DFT results

In experiments on YbS (Fm-3m), the volume is 22.87 Å³/atom (diffraction). When rock salt YbS (Fm-3m) is calculated with r2SCAN, the V/N is 21.5 A^3/atom.
When trigonal PtSe₂ (P-3m1) is calculated with r2SCAN, the highest Γ-point phonon frequency including LO-TO splitting is 230 cm-1.